DFT results

## V2ScK2CsO8 [P-3m1]
GGA-PBE results
volume: 17 Å³/atom

## Li2O [Fm-3m]
GGA-PBE results
volume: 8 Å³/atom
measured: volume = 8.18 Å³/atom (diffraction)

## Sn2PdNiZr2 [P-4m2]
r²SCAN results
volume: 20 Å³/atom

## PdCo3V3TiSi4 [Pm]
GGA-PBEsol results
volume: 12 Å³/atom

## InLiRbCsCl6 [R3m]
GGA-PBEsol results
volume: 27 Å³/atom

## alpha-GeSe [Pnma]
rev-vdW-DF2 results
volume: 23 Å³/atom
measured: volume = 22.91 Å³/atom (diffraction)

## Mo4S2Se3Te3 [Pm]
rev-vdW-DF2 results
volume: 22 Å³/atom

## Pt2Bi3Sb [R-3]
PET-OMat-S (machine-learned potential) results
volume: 26 Å³/atom

## Ca2TiSiO6 [P4/mmm]
GGA-PBEsol results
volume: 10 Å³/atom
measured: Ca2TiSiO6 (Fm-3m): volume = 10.17 Å³/atom (diffraction)

## Ge
Tersoff (force field) results
volume: 23 Å³/atom
measured: volume = 22.64 Å³/atom (298 K, diffraction)

## FeV [Pm-3m]
AM05 results
volume: 11 Å³/atom
measured: volume = 12.32 Å³/atom (diffraction)

## A15 Nb3Al [Pm-3n]
r2SCAN+rVV10 results
volume: 18 Å³/atom